Simulation summary

PET-OMat-S (machine-learned potential) run on orthorhombic SrPdFeAs2 (space group F222) finished: cell volume per atom = 20.1 Å³ per atom
MACE-MPA-0 (machine-learned potential) run on orthorhombic Zr3Sc3Rh4In6 (space group Amm2) finished: compression modulus = 92 GPa
SG4 run on rhombohedral ZnAl4As4Te (space group R3m) (remark: without LO-TO splitting) finished: top zone-centre optical mode = 366 1/cm
r2SCAN+D3(BJ)+SOC run on triclinic C4H4TlI3N2 (space group P-1), +1.5% axial strain in the [010] direction finished: calculated minimum direct band gap = 2.086 eV
HSE06 run on KZn4As3 (space group P4/mmm) finished: calculated band gap = 0.79 eV
PET-OMat-S (machine-learned potential) run on cubic Pt7Si (space group Fm-3m) finished: min. optical phonon freq. at Γ (imag. as negative) = -133.9 1/cm
HSE06 run on tetragonal AuAg (space group I41/amd), Fddd symmetry before relaxation finished: electronic density of states near the Fermi level (within about 0.2 eV) = 0.233 states/eV per atom, Fermi-surface average of vF = 14.23 10⁵ m/s, relative energy E_rel (reference: I41/amd structure) = 0.040 meV per atom
LDA run on cubic LuAu2Sn (space group Fm-3m) finished: electronic density of states near the Fermi level (within about 0.4 eV) = 0.339 states/eV per atom
HSE06 run on hexagonal ordered YTe0.5S0.5 (space group P63/mmc) finished: compression modulus = 81 GPa
DD-r2SCANH run on cubic barium aluminum niobate (space group Fm-3m) finished: calculated band gap = 5.21 eV
HSE12 run on tetragonal Ag8Ni (space group I4/mmm), ε_biax = +3% in the (001) plane, all other strains zero (remark: doubtful) finished: electronic density of states near the Fermi level (within about 0.2 eV) = 0.229 states/eV per atom
HSE06+D3 run on ZrSnTe4 (space group Cmc21), +2.25% uniaxial strain along [010] finished: calculated band gap = 0.70 eV
r2SCAN run on triclinic AlS2 (space group P-1) finished: calculated band gap = 1.86 eV
HSE06 run on monoclinic Sn2Cd3STe4 (space group C2/m), with the lattice vectors of Sn2Ge3STe4 finished: calculated band gap = 0.00 eV
r2SCAN run on orthorhombic ordered MgSe0.5S0.5 (space group Pmc21) finished: strong optical absorption onset E_onset at 10 μm⁻¹ = 4.919 eV, optical reflectivity at a wavelength of 589 nm = 13.18 %, optical constant n at 589 nm = 2.140, extinction coefficient k at 589 nm = 0.000, optical constant n at 193 nm = 2.574, extinction coefficient k at 193 nm = 1.758
HSE06 run on Co3Ni2Cu2 (space group C2/m) finished: net magnetization = 1.10 μB per atom
PBEsol run on monoclinic Ti3Se4 (space group C2/m), [010], [001] shear strain component = +3.6% finished: electronic density of states near the Fermi level (within about 0.2 eV) = 0.849 states/eV per atom, spin polarization near the Fermi level = 5.98 %, strain energy per atom = 3.837 meV per atom, shearing stress = 1.815 GPa
r2SCAN run on monoclinic Pd3Si4 (space group C2/m), (100) in-plane biaxial strain of +1% finished: electronic density of states near the Fermi level (within about 0.2 eV) = 0.320 states/eV per atom, strain energy per atom = 2.370 meV per atom, mean in-plane normal stress in the tension-positive convention = 2.376 GPa
HSE06+D3 run on monoclinic ordered Sn0.75Si0.25SSe (space group P2/m) finished: cell length a = 6.323 Å, lattice parameter b = 3.648 Å, lattice parameter c = 12.56 Å, ρ = 4.748 g/cm3, average distance from each atom to its closest neighbor = 2.506 Å, lattice parameter β (conventional cell) = 91.01 °
r2SCAN run on rhombohedral InGa2B2As5 (space group R3m) finished: formation energy from the elements = -0.03 eV atom⁻¹
LDA run on cubic Ca6HfS8 (space group Fm-3m), +3% axial strain in the [111] direction finished: calculated band gap = 2.05 eV
r2SCAN run on C15 ZrZn2 finished: formation energy from the elements = -0.32 eV atom⁻¹; vs expt.: formation enthalpy = -148 kJ/mol, or -0.512 eV/atom (298 K)
PBEsol+D3 run on COTe (space group R3m), at 2 GPa (remark: without LO-TO splitting) finished: top zone-centre optical mode = 1922 1/cm
HSE06 run on monoclinic BaSi4O9 (space group C2), with the lattice vectors of PbSi4O9 finished: calculated minimum direct band gap = 6.509 eV, shear modulus (VRH average) = 51.28 GPa, Young's modulus (Voigt–Reuss–Hill average) = 139.7 GPa, VRH Poisson's ratio = 0.362, aggregate compressional wave velocity VP = 7.520 km/s, vt (polycrystal) = 3.497 km/s
r2SCAN run on DyCu2Si2 (space group I4/mmm) finished: largest local spin magnetic moment μ_spin = 4.725 μ_B; vs expt.: ordered moment = 8.2 μB (for Dy, neutron powder diffraction)
SCAN run on tetragonal Ca3AsClBr2 (space group P4/mmm) finished: CBM effective mass = 0.41 mₑ
MACE-MPA-0 (machine-learned potential) run on hexagonal Ir3GaGe2 (space group P6/mmm) (remark: without LO-TO splitting) finished: top zone-centre optical mode = 237 1/cm
r2SCAN run on rhombohedral MgNiSn2O6 (space group R3) finished: CBM effective mass = 0.30 mₑ
M05 run on SrMg2NiF8 (space group P2/m), spins up-up-down finished: calculated band gap = 6.59 eV
r2SCAN run on triclinic Cd6TeSe5 (space group P1) finished: calculated band gap = 0.38 eV
r2SCAN run on tetragonal chromium(III) nitride (space group I4/mmm) finished: compression modulus = 279 GPa; vs expt.: CrN (Pnma): bulk modulus = 262 GPa (powder, 295 K, synchrotron XRD in a diamond-anvil cell)
r2SCAN run on orthorhombic Hf2TiCrN4 (space group Imma), ordered Imma structure with 62% unlike-atom pairs finished: ρ = 10.18 g/cm3, average distance from each atom to its closest neighbor = 2.166 Å, cell length a = 6.219 Å, lattice parameter b = 8.761 Å, lattice parameter c = 6.141 Å